[r2SCAN+U] MnAl2O5 (C2/c): shear modulus = 138 GPa, Young's modulus = 345 GPa
[r2SCAN+U] RbCrSnO4 (Pm): largest atomic moment = 2.49 μB, magnetisation = 0.00 T, lead of parallel spins over the best other order = -6 meV per magnetic atom
[r²SCAN] RhAl2 (Fm-3m): shear modulus = 39 GPa, Young's modulus = 107 GPa
[HSE] Be(HCO3)(OH) (P21): volume = 9.1 Å³ per atom
[GGA-PBE] NiCoS4 (P21/c): largest atomic moment = 0.73 μB, magnetisation = 0.00 T, size of the spin polarisation at Fermi level = 0.0 %
[GGA-PBE] vacancy-ordered double perovskite Rb2TiBr6: energy of formation = -1.50 eV per atom [measured: formation enthalpy = -1517 kJ/mol, or -1.747 eV/atom]
[the RPA on the volume (on PBEsol's orbitals)] chalcopyrite CuAlS2: volume by the RPA = 18.55 Å³ per atom [measured: volume = 18.57 Å³/atom (diffraction)]
[r²SCAN] V5NiGa2 (P-4m2): net moment = 0.00 μB per atom
[r²SCAN] SiO2 (I4132): volume = 26.2 Å³ per atom [measured: SiO2 (P3121): volume = 12.62 Å³/atom (diffraction)]
[GGA-PBE] CrMnB4 (P-6m2): bulk modulus = 274 GPa
[r²SCAN] KZn4As3 (P4/mmm): net moment = 0.00 μB per atom
[r2SCAN+rVV10] 2H-WTe2 (P63/mmc): energy of formation = -0.08 eV per atom [measured: WTe2 (Pmn21): formation enthalpy = -38 kJ/mol (single crystal, 298.15 K, fluorine combustion calorimetry)]
[r2SCAN+rVV10] K5Cu3Cl9 (I4mm): density = 2.77 g/cm³, energy above competing phases = 25 meV/atom, cohesive energy = 3.32 eV/atom
[r2SCAN+D4] LiAuBr2 (R-3m): energy of formation = -0.88 eV per atom
[r2SCAN+U] LiNi3Ti2O9 (P1): volume = 9.6 Å³ per atom
[r²SCAN] InOF (Fddd): density = 6.57 g/cm³, energy above competing phases = -29 meV/atom, cohesive energy = 4.34 eV/atom [measured: density = 6.6 g/cm³]
[r2SCAN+rVV10] K4PdP2I2 (Cmcm): calculated band gap = 1.39 eV
[r²SCAN] Pd3In (Pm-3m): shear modulus = 39 GPa, Young's modulus = 107 GPa
[r²SCAN] Ba3Ti4F18 (R3) (remark: the magnetic order is undecided): net moment = 0.16 μB per atom
[r²SCAN] K2CaAu3Bi3 (P63/mcm), no spin: volume = 31.2 Å³ per atom
[r2SCAN+rVV10] Ca2RuO3Cl (Pmc21): volume = 14.1 Å³ per atom
[r²SCAN] BaFeO3 (C2/m): density = 6.18 g/cm³, energy above competing phases = 14 meV/atom, cohesive energy = 5.29 eV/atom [measured: BaFeO3 (perovskite type): density = 6.303 g/cm³ (X-ray cell volume)]
[HSE] Cs2HgI4 (Pnma): calculated band gap = 2.92 eV
[r²SCAN] Pd3Tl3S2 (P-3m1): volume = 28.0 Å³ per atom